Calculated properties

Formula; Space group; Case; Functional; Average volume per atom [Å³/atom]; observed
fcc Co; -; -; DFT-r2SCAN; 10.9; volume 11.13 Å³/atom (diffraction)
TaNbC; P3m1, No. 156; under biaxial strain of +4.5% in the (10-10) plane; DFT-PBEsol; 14.5; -
fcc Ir; Fm-3m; -; DFT-PBEsol; 14.0; volume 14.15 Å³/atom (diffraction)
Re2SSe3; P3m1, No. 156; -; PBE+D3(BJ); 18.4; -
HfZrTi2N4; Pmmm, No. 47; -; DFT-PBE; 10.9; -
Sr2NbTiO6; P4/mmm, No. 123; at 12 gigapascals; DFT-PBEsol; 11.7; -
Pb2SSe; P4/mmm, No. 123; -; DFT-PBEsol; 27.1; -
rhombohedral perovskite LaAlO3; -; -; SevenNet-l3i5 (machine-learned potential); 11.1; volume 10.85 Å³/atom (diffraction)
YRu3Si2; P6/mmm; -1.5% biaxial strain in the (11-20) plane; MACE-MPA-0 (machine-learned potential); 16.1; -
Mo2S3Se; P3m1, No. 156; -1.5% axial strain in the [1-100] direction; rev-vdW-DF2; 18.5; -
In6AlP7; I-4m2, No. 119; under biaxial strain of +4.5% in the (001) plane; GFN1-xTB (tight binding); 26.5; -
Ge3Si3N8; P-6, No. 174; -; PET-OMAD-S (machine-learned potential); 11.4; -
HgZnTe2; P3m1; -; DFT-PBEsol; 31.2; -
Cd2STe; P3m1, No. 156; -; PET-OMat-S (machine-learned potential); 31.0; -
Si; R-3m; at 10 GPa; SCC-DFTB (tight binding); 15.9; Si (Fd-3m) at ambient pressure: volume 20.02 Å³/atom (diffraction)
Ge2Ga2Se5; P-3m1, No. 164; -; rev-vdW-DF2; 22.2; -